DFT results

| crystal | space group | system | experiment | theory | remark | result |
|---|---|---|---|---|---|---|
| K2FCl | P4/mmm, No. 123 | - | - | PET-MAD-S 1.6 (machine-learned potential) | - | G_H 13.60 GPa; Young's modulus (Voigt–Reuss–Hill average) 34.25 GPa; elastic stiffness c11 41.19 GPa; elastic stiffness c12 21.93 GPa; elastic stiffness c13 7.98 GPa; elastic stiffness c33 55.27 GPa |
| ordered Ba0.5Sr0.5ZrO3 | Amm2, No. 38 | - | - | MACE-MPA-0 (machine-learned potential) | - | G_H 76.42 GPa; Young's modulus (Voigt–Reuss–Hill average) 193.1 GPa; Poisson's ratio (Hill) 0.263; aggregate compressional wave velocity V_P 6.539 km/s; transverse wave speed c_T in a polycrystalline solid 3.706 km/s; Debye temperature from elastic wave velocities 497.2 K |
| CsPbSnBr5 | Fmmm, No. 69 | - | - | MACE-MPA-0 (machine-learned potential) | - | G_H 6.13 GPa; Young's modulus (Voigt–Reuss–Hill average) 15.34 GPa; Poisson's ratio (Hill) 0.251; aggregate compressional wave velocity V_P 1.969 km/s; transverse wave speed c_T in a polycrystalline solid 1.136 km/s; Debye temperature from elastic wave velocities 112.2 K |
| TaNbC2 | P-6 | - | - | PET-MAD-S 1.6 (machine-learned potential) | - | G_H 143.1 GPa; Young's modulus (Voigt–Reuss–Hill average) 363.7 GPa; elastic stiffness c11 419.6 GPa; elastic stiffness c12 203.0 GPa; elastic stiffness c13 131.8 GPa; elastic stiffness c33 615.5 GPa |
| dicopper oxide | Pn-3m, No. 224 | - | shear modulus 10.3 GPa (single crystal, ultrasonic), Young's modulus 30.12 GPa (cuprite), C11 121 GPa, C12 105 GPa, C44 13.6 GPa (cuprite, 293 K), Poisson's ratio 0.453 (Cu2O type, 293 K, Hill average from single-crystal elastic constants, ultrasonic pulse) | LDA | doubtful | G_H 3.12 GPa; Young's modulus (Voigt–Reuss–Hill average) 9.31 GPa; elastic stiffness c11 176.5 GPa; elastic stiffness c12 160.4 GPa; elastic stiffness c44 1.46 GPa; Poisson's ratio (Hill) 0.491 |
| BaSrAsCl | P4/mmm, No. 123 | - | - | PET-OMat-S (machine-learned potential) | - | G_H 18.82 GPa; Young's modulus (Voigt–Reuss–Hill average) 47.13 GPa; elastic stiffness c11 54.94 GPa; elastic stiffness c12 27.07 GPa; elastic stiffness c13 9.92 GPa; elastic stiffness c33 81.55 GPa |
| Cs2FCl | R-3m, No. 166 | - | - | SevenNet-0 (machine-learned potential) | - | G_H 6.89 GPa; Young's modulus (Voigt–Reuss–Hill average) 18.18 GPa; elastic stiffness c11 25.73 GPa; elastic stiffness c12 14.20 GPa; elastic stiffness c13 11.81 GPa; elastic stiffness c33 24.30 GPa |
| LiAu3 | Pm-3m | on the lattice of NiAu3 | - | PBEsol | - | G_H 41.71 GPa; Young's modulus (Voigt–Reuss–Hill average) 114.6 GPa; elastic stiffness c11 187.0 GPa; elastic stiffness c12 133.2 GPa; elastic stiffness c44 55.97 GPa; Poisson's ratio (Hill) 0.374 |
| CuCo2O2S2 | Imma | - | - | SevenNet-0 (machine-learned potential) | doubtful: it relaxed to a cell whose proportions differ from the given one's by over 8% | G_H 34.07 GPa; Young's modulus (Voigt–Reuss–Hill average) 94.05 GPa; Poisson's ratio (Hill) 0.380; aggregate compressional wave velocity V_P 5.479 km/s; transverse wave speed c_T in a polycrystalline solid 2.407 km/s; Debye temperature from elastic wave velocities 361.6 K |
| Mn6PtAl2 | P-62m | - | - | PET-OMat-S (machine-learned potential) | - | G_H 39.40 GPa; Young's modulus (Voigt–Reuss–Hill average) 94.16 GPa; elastic stiffness c11 173.3 GPa; elastic stiffness c12 83.29 GPa; elastic stiffness c13 -29.67 GPa; elastic stiffness c33 116.1 GPa |
| wurtzite aluminum nitride | - | - | shear modulus 127 GPa (typical polycrystalline ceramic, density 3.23 g/cm3), Young's modulus 320 GPa (295 K, ultrasonic pulse-echo overlap), C11 410 GPa, C12 140 GPa (wurtzite, 300 K), C13 98.9 GPa (single crystal, 300 K), C33 388.5 GPa (single crystal, 300 K) | MACE-MPA-0+D3(BJ) (machine-learned potential) | - | G_H 108.0 GPa; Young's modulus (Voigt–Reuss–Hill average) 269.5 GPa; elastic stiffness c11 373.9 GPa; elastic stiffness c12 139.7 GPa; elastic stiffness c13 98.37 GPa; elastic stiffness c33 237.2 GPa |
| ordered Ga0.5In0.25Al0.25Sb | P3m1, No. 156 | - | - | PBE+D3 | doubtful | G_H 21.91 GPa; Young's modulus (Voigt–Reuss–Hill average) 56.87 GPa; elastic stiffness c11 75.24 GPa; elastic stiffness c12 41.03 GPa; elastic stiffness c13 21.77 GPa; elastic stiffness c33 102.0 GPa |